Calculated properties

We ran HSE06 hybrid DFT on MgCd4Se5 [I-4] and found that its mean atomic volume is 28.4 Å^3/atom.

When MnSb2O6 [P-31m] is calculated with r2SCAN+rVV10, the mean atomic volume is 12.0 Å^3/atom. Experimentally, it has a volume of 12.16 Å³/atom (298 K, diffraction).

We ran DFT (PBEsol) on Pd2In [#62] and found that its mean atomic volume is 16.2 Å^3/atom.

We ran r2SCAN meta-GGA on Hf2CuGe4 [#63] and found that its mean atomic volume is 16.8 Å^3/atom. As measured, it has a volume of 16.57 Å³/atom (diffraction).

When C2SO4F4 [#14] is calculated with r2SCAN+rVV10, the mean atomic volume is 12.7 Å^3/atom. Experimentally, it has a volume of 13.80 Å³/atom (150 K, diffraction).

When AcBiOTe2 [#129] is calculated with optB86b-vdW, the mean atomic volume is 30.4 Å^3/atom.

When Na2Zn3F8 [#12] is calculated with r2SCAN meta-GGA, the mean atomic volume is 12.9 Å^3/atom.

We ran r2SCAN meta-GGA on L10 MnPd [P4/mmm] and found that its mean atomic volume is 14.7 Å^3/atom. In experiments on it, the volume is 14.84 Å³/atom (diffraction).

We ran r2SCAN meta-GGA on Ti7V(CO3)16 [P-1] and found that its mean atomic volume is 11.5 Å^3/atom.

When monoclinic silicon arsenide [#12] is calculated with r2SCAN meta-GGA, the mean atomic volume is 24.1 Å^3/atom.

We ran r2SCAN meta-GGA on RbPtSi [#64] and found that its mean atomic volume is 29.1 Å^3/atom.

We ran r2SCAN meta-GGA on Ni5Rh3 [#65] and found that its mean atomic volume is 12.0 Å^3/atom.

When Heusler Ru2TiGa [Fm-3m] is calculated with r2SCAN meta-GGA, the mean atomic volume is 13.9 Å^3/atom.

When Co5Al6 [#164] is calculated with r2SCAN meta-GGA, the mean atomic volume is 12.2 Å^3/atom.

We ran r2SCAN meta-GGA on AgCdInS3 [#4] and found that its mean atomic volume is 24.9 Å^3/atom.

We ran r2SCAN meta-GGA on MgZr3Pd12 [P4/mmm] and found that its mean atomic volume is 15.8 Å^3/atom.

When AgAl3As2Te2 [#115] is calculated with HSE06 hybrid DFT, the mean atomic volume is 26.6 Å^3/atom.

When Mg4Se3S [#160] is calculated with r2SCAN+rVV10, the mean atomic volume is 25.1 Å^3/atom.

When GdH2 [Fm-3m] is calculated with r2SCAN meta-GGA, the mean atomic volume is 12.3 Å^3/atom. As measured, GdH2 (Fm-3m) has a volume of 12.43 Å³/atom (diffraction).

When FeAu3In20Se32 [#5] is calculated with r2SCAN+rVV10, the mean atomic volume is 28.1 Å^3/atom.

We ran r2SCAN meta-GGA on Ti2CoNi5 [#63] and found that its mean atomic volume is 11.4 Å^3/atom.

When Ca5Ta4O15 [#165] is calculated with r2SCAN meta-GGA, the mean atomic volume is 12.6 Å^3/atom.

We ran r2SCAN meta-GGA on Fe5GaGe2 [#139] and found that its mean atomic volume is 12.9 Å^3/atom.

When MnFe [#51] is calculated with r2SCAN meta-GGA, the mean atomic volume is 13.4 Å^3/atom.